Calculated properties

r²SCAN run on h-GaN (layers fixed flat) with 41.7% Sc on the cation sublattice in fully substituted c-axis columns, σ = 0, Ga28Sc20N48 supercell finished: a = 3.490 Å, c-axis lattice constant = 4.535 Å
RPBE run on Li2AgPb (F-43m, cubic) finished: lattice constant a = 6.866 Å [observed: a = 6.678 Å (Li2EX series)]
r²SCAN run on orthorhombic Pca2₁ ZrO2, (101)-oriented film, +1% biaxial strain (remark: not checked against measurements) finished: a = 5.291 Å, cell length b = 5.123 Å, c-axis lattice constant = 5.100 Å
GGA-PBEsol run on CaZrO3 perovskite, epitaxial (110) film, 0% in-plane biaxial strain, P-1 symmetry, axes a_pc ≤ b_pc (remark: not checked against measurements) finished: lattice constant a = 3.986 Å, unit-cell dimension b = 3.995 Å, c lattice parameter = 3.991 Å, V per formula unit = 63.54 Å^3, average bond angle at the anions bridging octahedra = 144.9 °, maximum deviation from 90° of the angles between lattice vectors = 1.0 °
r²SCAN run on LiTaO3 (R3c), LiNbO3-type structure finished: lattice constant a = 5.136 Å, c lattice constant = 13.798 Å [observed: a = 5.152, c = 13.778 Å (stoichiometric composition)]
r²SCAN run on zinc-doped wurtzite BeO (41.7% of cation sites), relaxed lattice parameters and positions (zero stress), one Be28Zn20O48 SQS, no configurational averaging (remark: not checked against measurements) finished: a = 2.920 Å, c-axis lattice constant = 4.728 Å
LDA run on polar o-HfO2 with 6.25% of the cations replaced by Sc and 1.56% of the O sites left vacant as compensation, (001) film, biaxial strain ε = 0%, one quasi-random cation arrangement in a Hf30Sc2O63 cell (remark: not checked against measurements) finished: a = 5.174 Å, cell length b = 4.977 Å, c-axis lattice constant = 5.009 Å
r²SCAN run on polar orthorhombic (Pca21) ZrO2 with Nd on 6.25% of the cation sites and compensating vacancies on 1.56% of the O sites, (001) film at +2% biaxial strain, one quasi-random Zr30Nd2O63 cell (remark: not checked against measurements) finished: a = 5.417 Å, cell length b = 5.198 Å, c-axis lattice constant = 5.081 Å
GGA-PBEsol run on cubic rocksalt (B1) AlN with 58.3% scandium substitution on the cation sublattice, relaxed lattice parameters and positions (zero stress), one Sc28Al20N48 SQS, no configurational averaging finished: a = 4.317 Å
LDA run on anatase-type TiO2 containing 1 interstitial H and 1 Ti-site Gd for every 8 formula units, relaxed to zero stress, lowest-energy configuration sampled, SG P1, axes as in ideal anatase, a ≤ b (remark: not checked against measurements) finished: lattice constant a = 3.717 Å, unit-cell dimension b = 3.729 Å, c lattice parameter = 10.143 Å, V per formula unit = 35.13 Å^3, maximum deviation from 90° of the angles between lattice vectors = 1.5 °
GGA-PBEsol run on indium-doped wurtzite AlN (25% of cation sites), relaxed lattice parameters and positions (zero stress), one Al36In12N48 SQS, no configurational averaging (remark: not checked against measurements) finished: a = 3.213 Å, c-axis lattice constant = 5.171 Å
r2SCAN+rVV10 run on La-doped rutile TiO2 with 2 La replacing Ti and 1 O vacancy per 8 formula units, most stable arrangement found, (001)-oriented film, -2% in-plane biaxial strain, P1 symmetry, axes of the ideal rutile cell, a ≤ b (remark: not checked against measurements; the rutile cell is partly reconstructed) finished: lattice constant a = 4.903 Å, unit-cell dimension b = 4.963 Å, c lattice parameter = 3.179 Å, V per formula unit = 37.64 Å^3, maximum deviation from 90° of the angles between lattice vectors = 11.9 °
LDA run on cubic rocksalt (B1) AlN with 25% indium substitution on the cation sublattice, relaxed lattice parameters and positions (zero stress), one Al36In12N48 SQS, no configurational averaging (remark: not checked against measurements) finished: a = 4.194 Å
r²SCAN run on polar orthorhombic (Pca21) Hf0.5Zr0.5O2 with La on 6.25% of the cation sites and Ta on 6.25% of the cation sites, (001) film at -2% biaxial strain, one quasi-random Hf14Zr14La2Ta2O64 cell (remark: not checked against measurements) finished: a = 5.185 Å, cell length b = 4.987 Å, c-axis lattice constant = 5.184 Å
RPBE run on LaNi (Cmcm, orthorhombic), axes a < c < b finished: lattice constant a = 3.909 Å, unit cell dimension b = 11.102 Å, c lattice constant = 4.419 Å [observed: a = 3.907, b = 10.81, c = 4.396 Å (on the paper's own axes)]
r²SCAN run on Nb5Ni4P4 (I4/m, tetragonal) finished: lattice constant a = 9.930 Å, c lattice constant = 3.511 Å [observed: a = 9.93, c = 3.524 Å]